Simulation summary

Formula & Symmetry & System & Method & Remark & Atomic volume [Å³/atom] & experiment \\
\hline
WReS3Te & P3m1 & - & r2SCAN+rVV10 & - & 19.4 & - \\
Nb1 Pt1 S8 Ta2 & Pmm2, no. 25 & - & HSE06+D3(BJ) & - & 18.2 & - \\
MoSi2-type Ti$_{2}$Pd & I4/mmm, no. 139 & (100) biaxial strain, ε = -3% & r2SCAN+D3(BJ) & - & 15.1 & unstrained Ti2Pd (I4/mmm): volume = 16.00 Å³/atom (diffraction) \\
In4 N3 Sb1 & Pm-3m, no. 221 & - & GFN1-xTB (tight binding) & - & 18.3 & - \\
Ni2 Si2 Zr1 & I4/mmm, no. 139 & +1.5% [001] uniaxial strain & PET-OMAD-S (machine-learned potential) & - & 13.4 & unstrained Ni2 Si2 Zr1 (I4/mmm): volume = 13.61 Å³/atom (diffraction) \\
B2 Ba1 Hf1 O6 & R-3, no. 148 & - & r²SCAN & - & 13.0 & B2 Ba1 Hf1 O6 (R3c): volume = 13.00 Å³/atom (295 K, diffraction) \\
Cd1 Pb2 S5 Sn2 & R-3m, no. 166 & (0001) biaxial strain, ε = +0.75% & PBEsol & - & 23.8 & - \\
nickel tantalate & P4$_{2}$/mnm, no. 136 & - & HSE12 & - & 11.3 & volume = 11.33 Å³/atom (diffraction) \\
rutile GeO2 & P42/mnm & -0.8% uniaxial strain along [001] & rigid-ion Morse (force field) & - & 9.4 & unstrained GeO2 (P42/mnm): volume = 9.26 Å³/atom (diffraction) \\
Cd1 Pb2 S3 & Immm, no. 71 & (001) biaxial strain, ε = -1.6% & WC & - & 23.6 & - \\
TaRh2Ga & I4/mmm & - & PET-OMat-S (machine-learned potential) & - & 15.0 & - \\
Mo2 N1 Zr1 & P4/nmm, no. 129 & - & vdW-DF2 & - & 15.0 & - \\
Cd4 Mg2 S3 Se3 & P3m1, no. 156 & - & PBEsol & - & 25.7 & - \\
W3Ru & Pm-3n & - & LDA & - & 14.9 & - \\
Mn1 Pb2 & I4/mcm, no. 140 & - & HSE06 & not the ground state & 25.9 & - \\
B3P2Sb & P3m1 & -0.75% biaxial strain in the (0001) plane & PET-OMat-S (machine-learned potential) & - & 13.7 & - \\
CsPSSe2 & Immm & -0.8% uniaxial strain along [100] & PBEsol & - & 31.6 & - \\
Au2 Ga2 S3 Se1 & C2, no. 5 & - & r²SCAN & - & 22.3 & - \\
Ca2La4Sn2CN & I4/mmm & - & r²SCAN & - & 26.6 & - \\
In6 S3 Se1 & Pm, no. 6 & - & PBEsol & - & 24.3 & - \\
Cd1 Pd1 Pt1 & C2/m, no. 12 & - & PBEsol & - & 15.9 & - \\
Cd3 Hg1 S3 Te1 & Pc, no. 7 & - & HISS & - & 27.3 & - \\
Ge1 Ru3 Zn2 & P2/m, no. 10 & - & HSEsol & - & 13.1 & - \\
Cd4 Hg1 S1 Se4 & R3m, no. 160 & (0001) biaxial strain, ε = -0.8% & SOGGA & - & 27.1 & - \\